At the LDA+SOC level, PtIn2 in Fm-3m shows a V/N of 20.9 Å³/atom. Experiment gives it a volume of 21.37 Å³/atom (diffraction). At the DFT (PBEsol) level, T′-La2CuO4 (-1% isotropic strain within the (001) plane) shows a V/N of 13.8 Å³/atom. Experiment gives unstrained La2CuO4 (Cmce) a volume of 13.63 Å³/atom (diffraction). According to HSE06 hybrid DFT, Na3SbSe4 in I-42m, tetragonal has a V/N of 33.3 Å³/atom. Experimentally, Na3SbSe4 (I-43m) has a volume of 26.38 Å³/atom (diffraction). At the DFT (PBEsol) level, MgRh3B in P6_3/mmc, hexagonal shows a V/N of 13.1 Å³/atom. At the PET-OMat-S (machine-learned potential) level, BaSr2In in I4/mmm, tetragonal shows a V/N of 47.1 Å³/atom. At the HSE06 hybrid DFT level, Ti2RuZn in P4/mmm, tetragonal (-2% uniaxial strain parallel to [001]) shows a V/N of 14.6 Å³/atom. According to optB88-vdW, rock-salt SrO has a V/N of 17.4 Å³/atom. In experiments on it, the volume is 14.99 Å³/atom (diffraction). At the WC level, Nb4B2SnAs in P-6m2, hexagonal shows a V/N of 15.4 Å³/atom. At the HSE06 hybrid DFT level, Pt3Ag2 in P-3m1 shows a V/N of 15.9 Å³/atom. At the PET-OMAD-S (machine-learned potential) level, PdSn2 in Fm-3m, cubic shows a V/N of 22.3 Å³/atom. In experiments on PdSn2 (I41/acd), the volume is 21.37 Å³/atom (diffraction). According to r2SCAN meta-GGA, K2SO4 in I4/mmm, tetragonal has a V/N of 12.6 Å³/atom. When K2SO4 (Pnma) is measured, the volume is 15.22 Å³/atom (100 K, diffraction). According to rVV10, Pb2TeI2 in R-3m, rhombohedral has a V/N of 40.0 Å³/atom.